First-principles data

compound  symmetry  case  theory  remark  result  lab value
WPdPt  No. 63  +1.2% biaxial strain parallel to (100)  HSEsol  -  calculated band gap 0.0 eV  -
A15 Mo3Sn  Pm-3n  -3% biaxial strain in the (001) plane  r²SCAN  -  calculated band gap 0.0 eV  -
Mo3Rh  P63/mmc  -  HISS+SOC  -  calculated band gap 0.0 eV  -
CsZnP  P63/mmc  -  TM  -  mean atomic volume 27 Å³ per atom  -
ordered Ga₀.₅Al₀.₅P₀.₇₅Sb₀.₂₅  No. 5  external pressure of 6 GPa  PET-OMat-S (machine-learned potential)  without LO-TO splitting  highest Γ-point phonon frequency 466 cm^-1  -
Sc2NiAs  Amm2  -2% biaxial strain in the (001) plane  PET-OMat-S (machine-learned potential)  -  mean atomic volume 17 Å³ per atom  -
Nb3In  P63/mmc  -  rSCAN  -  electronic DOS in a window of about ±0.2 eV centered on the Fermi energy 1.196 states/eV per atom  -
Zn₄SeS₃F₄  No. 1  -  r²SCAN  without LO-TO splitting  highest Γ-point phonon frequency 521 cm^-1  -
TaNbVN₃  No. 143  -  HISS+SOC  -  electronic DOS in a window of about ±0.4 eV centered on the Fermi energy 0.141 states/eV per atom  -
MoIr  No. 123  -  PBEsol  without LO-TO splitting  highest Γ-point phonon frequency 169 cm^-1  -
A15 Nb₃Pt  No. 223  -  PBEsol  -  mean atomic volume 17 Å³ per atom  volume 17.13 Å³/atom (diffraction)
zirconium tungstate  No. 164  -  N12  -  mean high-frequency relative permittivity 3.534; zero-frequency electronic refractive index (directional average) 1.880; double refraction (n_e − n_o) -0.124  -
Mg₂GeSe₄  No. 227  -  HSE06  -  mean atomic volume 23 Å³ per atom  -
BaHfP₂O₈  No. 164  -  PBEsol  -  calculated direct band gap 4.553 eV  -
ordered Cd₀.₂₅Zn₀.₇₅S  No. 115  -  HSE06  -  calculated direct band gap 2.899 eV  Cd0.25Zn0.75S (alloy, P63mc): band gap 3.2 eV (film, optical absorption)
V2B3  Cmcm  +1% biaxial strain in the (001) plane  HSE06  -  mean atomic volume 8 Å³ per atom  unstrained V2B3 (Cmcm): volume 8.41 Å³/atom (diffraction)
MgTiCu₄  No. 216  using the MgHfCu₄ cell parameters  HSE06  -  calculated band gap 0.0 eV  -
Ca₃Al₂As₄  No. 15  -  r²SCAN  -  total (electronic + ionic) dielectric constant 18  -
Ti₂Pb  No. 63  -  PET-MAD-S 1.6 (machine-learned potential)  doubtful: it relaxed to a cell whose proportions differ from the given one's by over 8%  lowest zone-center optical phonon frequency (negative if imaginary) 81.06 cm^-1  -
B₄P₂AsSb  No. 25  external pressure of 10 GPa  r²SCAN  -  first-shell P bond distance (max.) 1.977 Å; ΔV/V -6.014 %  -
IrCu  No. 166  -  PBEsol  -  Θ_D (elastic) 370.0 K  -
titanium orthosilicate  No. 82  -  PBE0  -  calculated direct band gap 6.945 eV  -
In₃BN₂SbP  No. 8  -  LDA  -  formation energy per atom 0.0 eV atom⁻¹  -
V₄NiPd  No. 65  +3% biaxial strain parallel to (001)  rMS-RPBEl  -  electronic DOS in a window of about ±0.2 eV centered on the Fermi energy 1.094 states/eV per atom  -
Hf₃In  No. 69  -  vdW-DF3-opt1  doubtful: the average over energy may be far from the value at the Fermi level itself, and can even change the other way  electronic DOS in a window of about ±0.4 eV centered on the Fermi energy 0.832 states/eV per atom  -
MgZr₃N  No. 47  under uniaxial strain of -3.6% in the [100] direction  HSE06  -  mean atomic volume 19 Å³ per atom  -
CaAuAlSi₂  No. 119  -  HSE06  -  calculated band gap 0.0 eV  -
potassium hexafluoroaurate  No. 166  -  CAM-B3LYP  -  calculated band gap 7.9 eV  -
Lu3CuO6  P-1  -  r2SCAN+D4  -  formation energy per atom -3.1 eV atom⁻¹  -
Pb₂AlTaO₆  No. 225  -  MACE-MPA-0 (machine-learned potential)  -  bulk modulus K 166 GPa  -
CaFe₂Si₂  No. 139  under uniaxial strain of -2% in the [100] direction  HSE12  doubtful  mean atomic volume 17 Å³ per atom  -
TaMo8  I4/mmm  -  r²SCAN  -  lowest zone-center optical phonon frequency (negative if imaginary) 126.8 cm^-1  -